Computed values

Crystal  Space group  Case  Method  Remark  Mean atomic volume [A^3/atom]  observed
baddeleyite-type TiO2  P2_1/c  uniaxial [010] strain of +3%  DFT-HSE06  -  9.7  unstrained TiO2 (P21/c): volume = 8.68 Å³/atom (diffraction)
MnPd2Ni6  C2/m  -  PET-OMat-S (machine-learned potential)  -  12.1  -
Hf3C2Sb  P6_3/mmc  -1.5% equibiaxial strain in (0001)  DFT-r2SCAN  -  15.3  -
Cu2CdSiS4  C2  -  PET-OMat-S (machine-learned potential)  -  19.6  Cu2CdSiS4 (Pmn21): volume = 19.24 Å³/atom (diffraction)
Cr3Al4  I4/mmm  -1.6% equibiaxial strain in (001)  PET-OMat-S (machine-learned potential)  -  13.4  -
Hf2NbSe3Te3  P3m1  -  r2SCAN+rVV10  -  26.7  -
Ta3Hg  Pm-3n  -  OFR2  -  18.1  -
ScNi2B2C  I4/mmm  -  DFT-PBEsol  -  9.9  -
SnGe14Si  P3m1  -  DFT-r2SCAN  -  23.4  -
NbCo  R-3m  -  DFT-r2SCAN  -  14.8  -
Hf3TaS2Te5Se  Pm  -3% equibiaxial strain in (010)  HSE06+D3(BJ)  -  23.8  -
Sn2GeSeTe2  P3m1  -1% biaxial strain in the (0001) plane  DFT-HSE06  -  29.0  -
RhPd  I4_1/amd  uniaxial [001] strain of +2%  DFT-r2SCAN  -  14.4  -
Mo2As3  C2/m  uniaxial [001] strain of -2%  CHGNet 0.3.0 (machine-learned potential)  -  17.5  -
In4AlAs3Sb2  Imm2  -  DFT-HSE06  -  29.8  -
BaIrRhO6  P312  under an applied pressure of 8 GPa  DFT-PBEsol  -  13.5  -
Si4Ge7C5  Pm  -  DFT-PBEsol  -  15.7  -
In2VF6  C2/m  no spin  DFT-PBEsol  -  16.3  -
CuFe2Si  Fm-3m  -  DFT-r2SCAN  doubtful  11.5  -
Y2CuPtGa4Al8  I4/mmm  -  DFT-PBEsol  -  17.7  -
Nb2W2S7Te  P3m1  -  rev-vdW-DF2  -  19.3  -
Sr4Pd8Bi3Sb  Fmm2  -1.5% equibiaxial strain in (010)  DFT-PBEsol  -  23.2  -
Cu8SnGe  P422  -  DFT-r2SCAN  -  14.1  -
Mg3Hg4Se2Te5  R3m  -  DFT-HSE06  -  32.5  -
Mn4NiC2As  P-6m2  -  MACE-MPA-0 (machine-learned potential)  -  10.7  -
YSc4Ir5  P4/mmm  +1.6% biaxial strain in the (001) plane  BEEF-vdW  -  17.9  -
TiCu3Al8  C222  -  DFT-r2SCAN  -  15.5  -
Hf4TaC5  I4/m  -  r2SCAN+SOC  -  12.1  -
C8H7BrO2Ru  P-1  -  r2SCAN+D3(BJ)  -  11.8  volume = 12.71 Å³/atom (298 K, diffraction)
TiRh7  Fm-3m  -2% equibiaxial strain in (110)  DFT-HSE06  -  13.3  -
HfZr2N  Cmmm  -  BLYP  -  18.6  -
CsBi4Te6  C2/m  +1% equibiaxial strain in (100)  DFT-PBEsol  -  36.6  unstrained CsBi4Te6 (C2/m): volume = 36.49 Å³/atom (293 K, diffraction)